First-principles data

| Crystal | Space group | Case | measured | Functional | Remark | Result |
|---|---|---|---|---|---|---|
| orthorhombic BaCaZr₂O₆ | Amm2 | - | - | HSE06@PBE | - | theoretical minimum direct energy gap 5.647 eV |
| Ru3Pd3Al5Ge | Cmm2 | - | - | MS-PBEl | doubtful: it includes the strain energy of another functional's geometry | formation enthalpy -0.8 eV per atom |
| monoclinic HfTa₂TiO₈ | P2/m | - | - | TASK | - | magnetization M 0.2 Bohr magnetons per atom |
| orthorhombic TiRu₆Si₅ | Cmmm | +1% uniaxial strain along [010], other dimensions held | - | DFT-HSE06 | - | mean density of states in a window of roughly ±0.4 eV centred on E_F 0.092 states/eV per atom; ΔE vs. the undeformed cell 1.696 meV/atom; longitudinal stress in uniaxial tension (+) or compression (−) 4.270 GPa |
| tetragonal WFeIr₂ | P4/mmm | - | - | DFT-HSE06 | without LO-TO splitting | highest optical phonon frequency at Γ 261 1/cm |
| monoclinic LaAlPAs | Cm | - | - | DFT-HSE06 | - | theoretical minimum direct energy gap 0.683 eV; median optical excitation energy 3.912 eV |
| tetragonal Ag₂FeCuP₂O₈ | P4̄ | - | - | LDA+U | - | maximum site-projected spin moment 3.735 μB |
| triclinic TeSe₃O | P1 | +4.5% uniaxial strain along [010] | - | DFT-PBEsol | - | ΔE vs. the undeformed cell 4.369 meV/atom; longitudinal stress in uniaxial tension (+) or compression (−) 1.266 GPa |
| CeCoGeH | P4/nmm | -1.6% biaxial strain in the (110) plane | unstrained CeCoGeH (P4/nmm): volume = 15.78 Å³/atom (diffraction) | DFT-r2SCAN | - | atomic volume 14 Å3/atom |
| orthorhombic Si₅GeC₄ | Imm2 | -2% uniaxial strain along [100] | - | PET-MAD-S 1.6 (machine-learned potential) | - | ΔE vs. the undeformed cell 4.743 meV/atom; longitudinal stress in uniaxial tension (+) or compression (−) -6.412 GPa |
| hexagonal NiAg₃ | P6₃/mmc | - | - | DFT-r2SCAN | - | theoretical E_g 0.0 eV |
| MgZn3Te4 | P3m1 | - | MgZn3Te4 (alloy, F-43m): band gap = 2.4 eV (UV-vis-NIR transmittance) | DFT-PBEsol | - | theoretical minimum direct energy gap 1.272 eV |
| rhombohedral Sn₆NO | R3̄ | - | - | DFT-r2SCAN | - | formation enthalpy 0.3 eV per atom |
| monoclinic HfPt₂Se₄Te₂ | Cm | - | - | DFT (LDA) | - | mean density of states in a window of roughly ±0.2 eV centred on E_F 0.195 states/eV per atom |
| cubic Cu₄Al | P2₁3 | - | - | DFT-PBEsol | - | reflectance R at λ = 589 nm 66.95 %; optical constant n at 589 nm 2.294; extinction coefficient κ (λ = 589 nm) 4.112; optical constant n at 193 nm 1.137; extinction coefficient κ (λ = 193 nm) 1.741 |
| TaCo3 | I4/mmm | - | - | HSEsol | - | theoretical E_g 0.0 eV |
| tetragonal CS₂ | P4₂/mnm | +0.75% biaxial strain in the (001) plane | - | vdW-DF | - | theoretical minimum direct energy gap 2.780 eV |
| rhombohedral Ge₆TiTe₈ | R3̄ | - | - | r2SCAN50 | - | theoretical E_g 2.9 eV |
| rhombohedral In₃GaTe₂Se₂ | R3m | +2.4% biaxial strain in the (0001) plane, other dimensions held | - | HSE06+D3 | - | theoretical minimum direct energy gap 0.443 eV; ΔE vs. the undeformed cell 9.352 meV/atom; mean in-plane stress σ_∥ (positive = tensile) 1.811 GPa |
| B19 TiAu | - | - | ordered moment = 0.15 μB (for Ti, at 2 K, by neutron diffraction, on a polycrystal) | DFT-r2SCAN | - | mean density of states in a window of roughly ±0.2 eV centred on E_F 0.704 states/eV per atom; average Fermi velocity 3.793 10⁵ m/s; spin polarization ratio near the Fermi energy 19.65 %; maximum site-projected spin moment 0.875 μB |
| orthorhombic Cs₄Au₂AsP | Amm2 | -0.8% uniaxial strain along [100] | - | GLLB-SC | - | hole eff. mass (directional harmonic avg.) 1.192 m_0 |
| orthorhombic SrH₂F₄ | Fddd | - | - | EV93 | - | orientationally averaged electronic relative permittivity ε_r,∞ 1.936; n_∞ (orientational average) 1.391 |
| tetragonal Ni₂GeSi | P4/nmm | +3% biaxial strain in the (001) plane | - | DFT-PBEsol | - | atomic volume 13 Å3/atom |
| monoclinic Ca₃Se₂S | Pm | - | - | DD-r2SCANH | - | theoretical E_g 4.1 eV |
| cubic CrCu₃ | Pm3̄m | - | - | BEEF-vdW | not the ground state | mean density of states in a window of roughly ±0.2 eV centred on E_F 0.451 states/eV per atom; average Fermi velocity 5.358 10⁵ m/s; spin polarization ratio near the Fermi energy -15.93 %; maximum site-projected spin moment 3.606 μB |
| cubic WCo₃ | Pm3̄n | spins ferromagnetic | - | RPA@PBEsol | doubtful: it includes the strain energy of another functional's geometry | formation enthalpy 0.2 eV per atom |
| Nb2WRu4Co | C2/m | - | - | DFT-PBEsol | - | mean density of states in a window of roughly ±0.2 eV centred on E_F 1.079 states/eV per atom |
| trigonal KMgBiF₆ | P312 | at 3 GPa | - | TASK | - | electron band mass 1.83 m_0 |
| rhombohedral GdPtAl₄Ge₂ | R3̄m | - | - | DFT-HSE06 | - | atomic volume 20 Å3/atom |
| Ba2Ru3O8 | C2/m | -3.6% biaxial strain in the (001) plane | - | optB88-vdW | - | mean density of states in a window of roughly ±0.4 eV centred on E_F 0.653 states/eV per atom |
| monoclinic C₂H₆Cl₂SO | P2₁ | at 2 GPa | - | DD-r2SCANH | - | theoretical E_g 4.9 eV |
| monoclinic BaMgAu₂Zn | C2 | - | - | DFT-PBEsol | - | formation enthalpy -0.5 eV per atom |